Computed values

cubic rubidium tantalate was studied in HSE, where its calculated direct gap E$_{g}$,dir equals 3.870 eV.
rhombohedral K$_{2}$MgC$_{2}$O$_{6}$ (R$\bar{3}$m) was studied in GGA-PBEsol, where its calculated direct gap E$_{g}$,dir equals 4.016 eV.
Within GGA-PBEsol, rhombohedral ordered AlAs$_{0.6}$P$_{0.4}$ (R3m) is found to have a calculated direct gap E$_{g}$,dir of 2.125 eV.
monoclinic YHTeSe (Pm) was studied in DFT-LDA, where its calculated direct gap E$_{g}$,dir equals 0.879 eV.
tetragonal magnesium telluride (P4$_{2}$/mnm) (at 4 GPa) was studied in evGW@r2SCAN (remark: doubtful: the result may have an error that comes from the set-up or the analysis), where its calculated direct gap E$_{g}$,dir equals 1.577 eV. Experimentally, MgTe (zincblende, F-43m) at ambient pressure has a band gap of 3.4 eV (direct, low temperature).
zinc-blende CdS (F-43m) (+2% biaxial strain in the (111) plane) was studied in DFT-LDA, where its calculated direct gap E$_{g}$,dir equals 0.626 eV. As measured, unstrained CdS (sphalerite, F-43m) has a band gap of 2.42 eV (298 K).
monoclinic TiZrSnS$_{6}$ (Cm) ((001)-plane biaxial strain: -1.6%) was studied in optB88-vdW, where its calculated direct gap E$_{g}$,dir equals 0.659 eV.
Within HSE06+D3, monoclinic TeSe$_{2}$ (C2) (uniaxial [010] strain of -0.8%) is found to have a calculated direct gap E$_{g}$,dir of 1.793 eV.
Within HISS+SOC, trigonal Hf$_{3}$PtS$_{3}$Se$_{5}$ (P3m1) ((0001)-plane biaxial strain: -1%) is found to have a calculated direct gap E$_{g}$,dir of 1.759 eV.
Within GW (G0W0@r2SCAN), SbNTe (P21/c) (+3% biaxial strain in the (001) plane) is found to have a calculated direct gap E$_{g}$,dir of 1.747 eV.
Within HSE12s, cubic CaPdF$_{6}$ (Fm$\bar{3}$m) (constrained to the SrPdF$_{6}$ lattice) is found to have a calculated direct gap E$_{g}$,dir of 4.987 eV.
Within TASK, KRbAl2Te4 (P2/m) is found to have a calculated direct gap E$_{g}$,dir of 3.440 eV.
Within r²SCAN, scheelite calcium tungstate (uniaxial [001] strain of +3%) is found to have a calculated direct gap E$_{g}$,dir of 4.628 eV.
Within HSE12, CdAl4P4S (R3m) is found to have a calculated direct gap E$_{g}$,dir of 3.554 eV.
Within LAK, rhombohedral lanthanum scandate (R$\bar{3}$) is found to have a calculated direct gap E$_{g}$,dir of 4.764 eV. In experiments on LaScO3 (Pnma), the band gap is 6.0 eV (onset of optical conductivity).
monoclinic silica (P2$_{1}$/c) (+1.5% biaxial strain in (100), no Poisson relaxation) was studied in HSE, where its calculated direct gap E$_{g}$,dir equals 7.426 eV. As measured, unstrained SiO2 (P42/mnm) has an optical gap of 8.75 eV (single crystal, 290 K, optical absorption threshold).